[hybrid DFT (HSE06)] LiZrCu4 [F-43m], +4.5% shear strain between [110] and [001]: computed band gap = 0.0 eV
[DD-RSH-CAM] CsHF [C2/m, no. 12], at 1.5 GPa: computed band gap = 10.8 eV
[DFT (r2SCAN)] LaCo₂SnSi (lanthanum cobalt tin silicide) [I4mm, no. 107]: computed band gap = 0.0 eV
[hybrid DFT (HSE06)] NiGe [P4/nmm], -4.5% biaxial strain in the (110) plane, other dimensions held: computed band gap = 0.0 eV
[WC] ScAg₂Zn₃ intermetallic [P6/mmm, no. 191]: computed band gap = 0.0 eV
[M08-HX] SrCaCdS₃ (strontium calcium cadmium sulfide) [C2/c, no. 15], on the lattice of SrCaMgS3: computed band gap = 5.8 eV
[hybrid DFT (HSE06)] K₂MgGeO₄ [I4̄, no. 82]: computed band gap = 5.4 eV
[BEEF-vdW] LaGeNO2 [Imma]: computed band gap = 1.0 eV
[HSE06+D3(BJ)] Ti2WMoS2Se6 [Pmm2], +2% biaxial strain in the (010) plane: computed band gap = 0.0 eV
[DFT (r2SCAN)] Ag₂SrGeCl₆ [R3, no. 146]: computed band gap = 3.5 eV
[r2SCAN0] manganese(II) oxide [Cmc2₁, no. 36], -1% biaxial strain in the (001) plane: computed band gap = 3.1 eV [lab value: unstrained MnO (Fm-3m): band gap 3.9 eV]
[HSEsol] LiTeF6 [Fm-3m]: computed band gap = 0.0 eV
[hybrid DFT (HSE06)] TaNbAsP [Pmm2, no. 25], -2% biaxial strain in the (001) plane: computed band gap = 0.0 eV
[evGW0@PBEsol] BeZn₃S₄ (beryllium zinc sulfide) [P4̄3m, no. 215]: computed band gap = 4.1 eV
[hybrid DFT (HSE06)] AgZn₂AlO₄ (silver zinc aluminum oxide) [I4̄2m, no. 121]: computed band gap = 1.9 eV
[DD-r2SCANH] Ag₂BaSrSb₂ (silver barium strontium antimonide) [P4̄m2, no. 115]: computed band gap = 1.3 eV
[hybrid DFT (HSE06)] Sn₃Se₃S₂Te [P1, no. 1]: computed band gap = 1.1 eV
[AM05] NbVPd₂ intermetallic [P4/mmm, no. 123], on the lattice of TaNbPd2: computed band gap = 0.0 eV
[hybrid DFT (HSE06)] BaAu₂P₄ (barium gold phosphide) [Immm, no. 71], on the lattice of BaNi2P4: computed band gap = 0.0 eV
[r2SCAN+rVV10+SOC] double perovskite barium calcium tungstate [Fm3̄m, no. 225]: computed band gap = 3.3 eV [lab value: Ba2CaWO6 (I4/m): optical gap 3.6 eV (at room temperature, from the onset of optical absorption)]
[WC] cubic spinel zinc germanate [Fd3̄m, no. 227]: computed band gap = 1.4 eV [lab value: Zn2GeO4 (willemite, R-3): band gap 4.6 eV]
[DD-RSH-CAM] strontium orthosilicate [I4/mmm, no. 139], on the lattice of Ca2SiO4: computed band gap = 7.5 eV
[DFT (r2SCAN)] CdHgS2 [Pmc21]: computed band gap = 0.7 eV
[DFT (r2SCAN)] Cs₂SICl₃Br₂ [Fmm2, no. 42]: computed band gap = 1.6 eV
[evGW0@r2SCAN] silver aluminum selenide [P3m1, no. 156], +1.5% uniaxial strain along [1-100]: computed band gap = 2.1 eV [lab value: unstrained AgAlSe2 (chalcopyrite, I-42d): band gap 2.55 eV]
[hybrid DFT (HSE06)] MgCdHg2S4 [Pm]: computed band gap = 1.7 eV
[r2SCAN0] Ga2SSe2 [I41md]: computed band gap = 3.8 eV
[DFT-PBEsol] Cd₃HgSb₄As₄ [R3m, no. 160], +4.5% biaxial strain in the (0001) plane: computed band gap = 0.0 eV
[DFT-PBEsol] coesite (silica): computed band gap = 5.6 eV [lab value: SiO2 (amorphous, fused silica): band gap 8.9 eV]
[DFT (r2SCAN)] LaMn₂Ge₂N [Cmmm, no. 65]: computed band gap = 0.0 eV
[DFT (r2SCAN)] CsKRb₂Mg₄P₄ [I4mm, no. 107], +2% biaxial strain in the (100) plane, other dimensions held: computed band gap = 1.9 eV
[hybrid DFT (HSE06)] Ca2NiPtN [P4/mmm]: computed band gap = 0.0 eV